At the DFT (LDA) level, monoclinic MgCd2O3 in Cm shows a crystal density of 5.776 g/cm3, a mean nearest-neighbour (NN) spacing of 2.040 Å, a cell length a of 17.98 Å, a length of lattice vector b of 3.422 Å, a unit cell dimension c of 5.552 Å and a lattice angle β of the conventional cell of 90.21 °. According to DFT-PBEsol, Sc3GaO6 in R3 has a crystal density of 4.494 g/cm3, a mean nearest-neighbour (NN) spacing of 2.009 Å, a cell length a of 5.245 Å, a unit cell dimension c of 13.99 Å, a mean nearest-neighbour (NN) distance of scandium for a coordination number of 6 of 2.119 Å and a mean nearest-neighbour (NN) distance of gallium for a coordination number of 6 of 2.028 Å. At the DFT-r2SCAN level, Si2SbAs3O14 in P3 shows a crystal density of 3.903 g/cm3, a mean nearest-neighbour (NN) spacing of 1.716 Å, a cell length a of 4.897 Å, a unit cell dimension c of 12.84 Å, a mean nearest-neighbour (NN) distance of antimony for a coordination number of 4 of 1.864 Å and a mean nearest-neighbour (NN) distance of arsenic for a coordination number of 4 of 1.690 Å. According to DFT-PBE, tetragonal Mg2SnSiP4 in I-4 has a crystal density of 2.845 g/cm3, a mean nearest-neighbour (NN) spacing of 2.375 Å, a cell length a of 5.828 Å, a unit cell dimension c of 10.97 Å, a mean nearest-neighbour (NN) distance of silicon for a coordination number of 4 of 2.268 Å and a mean nearest-neighbour (NN) distance of tin for a coordination number of 4 of 2.540 Å. At the DFT-PBEsol level, orthorhombic Al3InP3As in Amm2 shows a crystal density of 3.398 g/cm3, a mean nearest-neighbour (NN) spacing of 2.412 Å, a cell length a of 3.972 Å, a length of lattice vector b of 7.968 Å, a unit cell dimension c of 11.23 Å and a mean nearest-neighbour (NN) distance of indium for a coordination number of 4 of 2.528 Å. According to DFT-PBEsol, rhombohedral Rb2Sn2O3 in R-3m has a crystal density of 4.724 g/cm3, a mean nearest-neighbour (NN) spacing of 2.340 Å, a cell length a of 6.114 Å, a unit cell dimension c of 14.87 Å and a mean nearest-neighbour (NN) distance of rubidium for a coordination number of 6 of 3.050 Å. As measured, it has a = 6.086, c = 15.101 Å (diffraction). At the DFT-PBEsol level, orthorhombic FeW3Co2Ni2 in Cmm2 shows a crystal density of 14.27 g/cm3, a mean nearest-neighbour (NN) spacing of 2.541 Å, a cell length a of 5.196 Å, a length of lattice vector b of 7.309 Å, a unit cell dimension c of 5.165 Å and a mean nearest-neighbour (NN) distance of tungsten for a coordination number of 12 of 2.591 Å. According to DFT-PBE, In2Ga2P3As in Pmm2 has a crystal density of 4.594 g/cm3, a mean nearest-neighbour (NN) spacing of 2.465 Å, a cell length a of 4.090 Å, a length of lattice vector b of 8.158 Å, a unit cell dimension c of 5.817 Å and a mean nearest-neighbour (NN) distance of gallium for a coordination number of 4 of 2.441 Å. According to DFT-PBEsol, Ti3SiO8 in Immm has a crystal density of 4.271 g/cm3, a mean nearest-neighbour (NN) spacing of 1.854 Å, a cell length a of 5.784 Å, a length of lattice vector b of 6.329 Å, a unit cell dimension c of 6.365 Å and a mean nearest-neighbour (NN) distance of titanium for a coordination number of 6 of 1.950 Å. At the DFT-PBE level, rhombohedral TlInGeCl3I3 in R3m shows a crystal density of 4.395 g/cm3, a mean nearest-neighbour (NN) spacing of 2.700 Å, a cell length a of 7.866 Å, a mean nearest-neighbour (NN) distance of thallium for a coordination number of 12 of 3.869 Å and a mean nearest-neighbour (NN) distance of indium for a coordination number of 12 of 3.926 Å. At the DFT-r2SCAN level, orthorhombic RbKBaSr5 in Amm2 shows a crystal density of 2.293 g/cm3, a mean nearest-neighbour (NN) spacing of 4.362 Å, a cell length a of 7.306 Å, a length of lattice vector b of 8.886 Å, a unit cell dimension c of 15.62 Å and a mean nearest-neighbour (NN) distance of barium for a coordination number of 12 of 4.475 Å. According to r2SCAN+D3(BJ), Nb2W2S3Se4Te in Cm has a crystal density of 7.217 g/cm3, a mean nearest-neighbour (NN) spacing of 2.483 Å, a cell length a of 26.27 Å, a length of lattice vector b of 3.366 Å, a unit cell dimension c of 5.829 Å and a lattice angle β of the conventional cell of 102.7 °. According to DFT-PBEsol, B6AlInP4As4 in P1 has a crystal density of 4.379 g/cm3, a mean nearest-neighbour (NN) spacing of 2.061 Å, a cell length a of 5.989 Å, a length of lattice vector b of 6.749 Å, a unit cell dimension c of 7.095 Å and a mean nearest-neighbour (NN) distance of aluminum for a coordination number of 4 of 2.358 Å. At the DFT-PBEsol level, hexagonal Cs3CuS in P63/mmc shows a crystal density of 3.242 g/cm3, a mean nearest-neighbour (NN) spacing of 3.407 Å, a cell length a of 8.350 Å, a unit cell dimension c of 8.386 Å and a mean nearest-neighbour (NN) distance of sulfur for a coordination number of 6 of 3.215 Å. At the DFT-r2SCAN level, tetragonal PtCuTeS in I-4m2 shows a crystal density of 9.505 g/cm3, a mean nearest-neighbour (NN) spacing of 2.500 Å, a cell length a of 5.295 Å, a unit cell dimension c of 10.43 Å, a mean nearest-neighbour (NN) distance of tellurium for a coordination number of 6 of 2.690 Å and a mean nearest-neighbour (NN) distance of sulfur for a coordination number of 6 of 2.584 Å. According to PBE+D3(BJ), trigonal Ga8Te2Se3S3 in P3m1 has a crystal density of 4.823 g/cm3, a mean nearest-neighbour (NN) spacing of 2.454 Å, a cell length a of 3.791 Å, a unit cell dimension c of 31.70 Å, a mean nearest-neighbour (NN) distance of selenium for a coordination number of 3 of 2.481 Å and a mean nearest-neighbour (NN) distance of sulfur for a coordination number of 3 of 2.403 Å. According to DFT-PBEsol, monoclinic YNbO4 in P2/c has a crystal density of 5.662 g/cm3, a mean nearest-neighbour (NN) spacing of 1.967 Å, a cell length a of 5.090 Å, a length of lattice vector b of 5.394 Å, a unit cell dimension c of 5.281 Å and a lattice angle β of the conventional cell of 96.11 °. Experimentally, YNbO4 (C2/c) has a density of 5.52 g/cm³. According to DFT-PBEsol, tetragonal Ca2TiRuO6 in P4/mmm has a crystal density of 4.749 g/cm3, a mean nearest-neighbour (NN) spacing of 2.068 Å, a cell length a of 5.474 Å, a unit cell dimension c of 3.793 Å and a mean nearest-neighbour (NN) distance of calcium for a coordination number of 12 of 2.719 Å. At the DFT-PBEsol level, HfNb2VO8 in P2/m shows a crystal density of 6.554 g/cm3, a mean nearest-neighbour (NN) spacing of 1.990 Å, a cell length a of 4.736 Å, a length of lattice vector b of 3.056 Å, a unit cell dimension c of 9.508 Å and a lattice angle β of the conventional cell of 90.68 °. According to DFT-PBE, trigonal TiO2 in P3221 has a crystal density of 2.194 g/cm3, a mean nearest-neighbour (NN) spacing of 1.822 Å, a cell length a of 5.755 Å, a unit cell dimension c of 6.322 Å and a mean nearest-neighbour (NN) distance of titanium for a coordination number of 4 of 1.822 Å. Experimentally, TiO2 (rutile, P42/mnm) has a density of 4.2 g/cm³ (293 K). At the DFT-PBE level, cubic Hg4TeSe3 in P-43m shows a crystal density of 7.505 g/cm3, a mean nearest-neighbour (NN) spacing of 2.744 Å, a cell length a of 6.368 Å, a mean nearest-neighbour (NN) distance of selenium for a coordination number of 4 of 2.730 Å and a mean nearest-neighbour (NN) distance of tellurium for a coordination number of 4 of 2.843 Å. At the DFT-PBE level, Cu3Al in Pmmn shows a crystal density of 7.227 g/cm3, a mean nearest-neighbour (NN) spacing of 2.583 Å, a cell length a of 4.227 Å, a length of lattice vector b of 5.178 Å, a unit cell dimension c of 4.569 Å and a mean nearest-neighbour (NN) distance of aluminum for a coordination number of 12 of 2.606 Å. At the DFT-r2SCAN level, monoclinic AlInN2 in P2/m shows a crystal density of 6.691 g/cm3, a mean nearest-neighbour (NN) spacing of 2.128 Å, a cell length a of 5.427 Å, a length of lattice vector b of 3.080 Å, a unit cell dimension c of 7.564 Å and a lattice angle β of the conventional cell of 90.09 °. At the PBE+D3(BJ) level, Hg2GeO4 in Fddd shows a crystal density of 8.488 g/cm3, a mean nearest-neighbour (NN) spacing of 1.875 Å and an avg. interlayer spacing of 2.701 Å. According to DFT-r2SCAN, Al2Ga2SbAs3 in Cmm2 has a crystal density of 4.602 g/cm3, a mean nearest-neighbour (NN) spacing of 2.493 Å, a cell length a of 8.197 Å, a length of lattice vector b of 8.207 Å, a unit cell dimension c of 5.791 Å and a mean nearest-neighbour (NN) distance of aluminum for a coordination number of 4 of 2.510 Å. At the DFT-PBE level, ilmenite-type MgGeO3 in R-3 shows a crystal density of 4.769 g/cm3, a mean nearest-neighbour (NN) spacing of 1.921 Å, a cell length a of 5.011 Å, a unit cell dimension c of 13.93 Å and a mean nearest-neighbour (NN) distance of germanium for a coordination number of 6 of 1.933 Å. Experimentally, it has a density of 4.97 g/cm³ (ilmenite) and a = 4.937, c = 13.741 Å (298 K, X-ray powder diffraction). At the DFT (LDA) level, monoclinic TaWMoAs2P in Cm shows a crystal density of 11.42 g/cm3, a mean nearest-neighbour (NN) spacing of 2.496 Å, a cell length a of 6.578 Å, a length of lattice vector b of 6.608 Å, a unit cell dimension c of 8.738 Å and a lattice angle β of the conventional cell of 100.8 °. According to DFT-PBEsol, monoclinic Cd3HgSTe2Se in Cm has a crystal density of 6.211 g/cm3, a mean nearest-neighbour (NN) spacing of 2.628 Å, a cell length a of 8.817 Å, a length of lattice vector b of 8.826 Å, a unit cell dimension c of 6.212 Å and a lattice angle β of the conventional cell of 90.22 °. According to DFT-r2SCAN, monoclinic InAlAsP in Cm has a crystal density of 4.253 g/cm3, a mean nearest-neighbour (NN) spacing of 2.437 Å, a cell length a of 21.25 Å, a length of lattice vector b of 4.078 Å, a unit cell dimension c of 6.697 Å and a lattice angle β of the conventional cell of 90.20 °. According to DFT-PBE, Na2TaNbO6 in P4mm has a crystal density of 5.447 g/cm3, a mean nearest-neighbour (NN) spacing of 2.068 Å, a cell length a of 5.600 Å, a unit cell dimension c of 4.043 Å and a mean nearest-neighbour (NN) distance of sodium for a coordination number of 12 of 2.830 Å. At the DFT-PBEsol level, orthorhombic Zr2GeSiO8 in Imm2 shows a crystal density of 5.322 g/cm3, a mean nearest-neighbour (NN) spacing of 1.859 Å, a cell length a of 6.443 Å, a length of lattice vector b of 6.517 Å, a unit cell dimension c of 6.110 Å and a mean nearest-neighbour (NN) distance of zirconium for a coordination number of 6 of 2.077 Å. At the DFT-PBE level, triclinic Pd4AsP3Br4 in P1 shows a crystal density of 5.659 g/cm3, a mean nearest-neighbour (NN) spacing of 2.345 Å, a cell length a of 5.813 Å, a length of lattice vector b of 6.787 Å, a unit cell dimension c of 6.792 Å and a mean nearest-neighbour (NN) distance of phosphorus for a coordination number of 4 of 2.364 Å.